Within PET-OMAD-S (machine-learned potential), HfSi3Ge3C7 [Cm] is found to have a bulk modulus of 182 GPa.
The (110) surface plane of wolframite-type magnesium molybdate (3.6 Å thin film) was studied in HSE06, where its calculated smallest direct gap equals 5.268 eV. Experimentally, bulk MgMoO4 (C2/m) has a band gap of 4.97 eV (single crystal, optical absorption edge).
A sheet of HfPtS3Se [Pm] (1 layer) was studied in r²SCAN+D3(BJ), where its hole mass (harmonic mean over directions) equals 0.773 m_e.
Within LDA, the (11-20) surface plane of rhombohedral AlRbSbH [R3m] (4.4 Å thin film) is found to have an ionization potential of 3.9 eV.
The (11-20) surface plane of trigonal GaAlN2 [P3m1] (6.3 Å thin film) was studied in rSCAN (remark: doubtful: it includes the strain energy of another functional's geometry), where its surface energy equals 2.2 J/m2.
Within PBEsol, a substitutional Ni impurity at the Rh site (Ni_Rh) (site 3 of 3) in tetragonal PdRh3Y4 [P4/mmm] (substitution level 1/12) is found to have a density of states within about 0.4 eV of the Fermi level of 0.530 states/eV per atom.
Within r2SCAN, Hf3MnN [Cmcm] is found to have a formation energy of -0.8 eV/atom.
A sheet of Ti2SnPtSe8 [C2/m] (1 layer) was studied in r²SCAN+D3(BJ), where its cleavage energy equals 0.4 J/m2.
Si substituting for P (site 2 of 2) in RbP2H3O6 [P-1] (1 in 4) was studied in mBEEF, where its net spin moment of the cell equals 0.999 μB and its largest spin moment on one atom equals 0.116 μB.
Within GAM, the (10-10) surface plane of trigonal AlZnNi4Hf2 [P-3m1] (10.5 Å thin film) is found to have a density of states within about 0.2 eV of the Fermi level of 0.635 states/eV per atom.
Within LDA, the (11-20) surface plane of hexagonal Co2Mn2SiGe [P-6m2] (7.9 Å thin film) is found to have a work function of 5.0 eV.
Within r2SCAN, Mo2Co3NiSi6 [Pm] is found to have a mean distance from Ni to its 8 nearest neighbours of 2.365 Å and a mean distance from Co to its 8 nearest neighbours of 2.351 Å.